According to r2SCAN+rVV10, monoclinic O29 Re4 Ta4 V2 (space group C2) has a formation energy from the elements of -2.30 eV/atom. According to optB86b-vdW, rhombohedral Al7 Ge9 Te8 (space group R3m) has a formation energy from the elements of -0.22 eV/atom. At the DFT-r2SCAN level, FePt8 (space group I4/mmm) shows a formation energy from the elements of -0.17 eV/atom. At the DFT-r2SCAN level, CsCu2NbO4 (space group I4/mcm) shows a formation energy from the elements of -1.78 eV/atom. At the r2SCAN+U level, monoclinic Gd1 Na1 Ni12 O32 Zn6 (space group Cm) shows a formation energy from the elements of -1.12 eV/atom. According to DFT-r2SCAN, hexagonal Co3 Ga1 Ta2 (space group P6_3/mmc) has a formation energy from the elements of -0.21 eV/atom. According to r2SCAN+rVV10, orthorhombic As2 K3 Mg3 Sb1 (space group Cmme) has a formation energy from the elements of -0.81 eV/atom. According to r2SCANh, tetragonal P32 Pb1 Si7 Sn8 Zn16 (space group P-4) has a formation energy from the elements of -0.32 eV/atom. At the DFT-r2SCAN level, Ba2Ti2Si3O12 (space group P213) shows a formation energy from the elements of -3.23 eV/atom. According to r2SCAN+rVV10, La5AuTe4 (space group C2/m) has a formation energy from the elements of -1.63 eV/atom. At the DFT-r2SCAN level, B2 IrAl (space group Pm-3m) shows a formation energy from the elements of -1.04 eV/atom. Measurements on it find a formation enthalpy of -185.5 kJ/mol (powder, direct synthesis calorimetry). At the DFT-r2SCAN level, Li3Sn7Te10 (space group P4/mmm) shows a formation energy from the elements of -0.42 eV/atom.